Computed values

At the PET-OMat-S (machine-learned potential) level, a substitutional Sr impurity at the Ba site (5-fold site) in Ba5Al5Pb (P-6m2) (1 out of 15) shows a ΔE_sub of 0.0 eV.

At the r²SCAN level, Na2CdPb (F-43m) shows a lattice parameter a of 7.358 Å. In the lab, it shows a = 7.39 Å (diffraction).

At the GGA-PBEsol level, ordered Zr0.25Ti0.75O2 (Immm) shows an average volume per atom of 11 A^3/atom.

At the r²SCAN level, neutral antisite Li on the Ag sublattice in Li4AgCuBi2 (R3m) (32 atoms per supercell) shows a mean density of states in a window of roughly ±0.4 eV centred on EF of 0.044 states/eV per atom.

At the GGA-PBEsol level, ordered Cd2P3I0.5Cl0.5 (C2) shows an average distance between I and its 4 nearest neighbours of 3.068 Å and an average distance between Cl and its 4 nearest neighbours of 3.070 Å.

At the GGA-PBE level, the (001) surface of MnP-type WP (Pnma) (9.4 Å film) shows a surface energy per unit area of 2.1 J m-2.

At the GGA-PBE level, a (11-20)-oriented ordered Ga0.5Al0.5N surface (P3m1) (6.3 Å thick layer) shows an electron affinity (EA) of 3.7 eV.

According to PBE+D3(BJ), a two-dimensional structure of ordered In0.5Ga0.5Se (R3m) (thickness of 3 layers) has an average distance from each atom to its closest neighbor of 2.572 Å, a z_max − z_min of the atomic positions of 21.44 Å and a mean spacing of neighbouring layers of 8.160 Å.

According to r²SCAN, Sn on a lattice site in face-centered cubic Co (1 out of 27) (remark: doubtful) has a total spin moment ms of the cell of 47.15 μB.

According to DFT-LDA, TaSi (Fm-3m) has a calculated E_gap of 0.0 eV.

According to PBE+D3(BJ), a two-dimensional structure of BiSb3Te6 (Cm) (1L nanosheet) has an energy of cleavage of 0.5 J m-2.

At the PBE+D3 level, a (110)-oriented AlN surface (F-43m) (12.4 Å thick layer) shows an electron affinity (EA) of 2.8 eV. Experimentally, AlN (phase not stated) has an electron affinity of 1.9 eV (clean surface, approximate).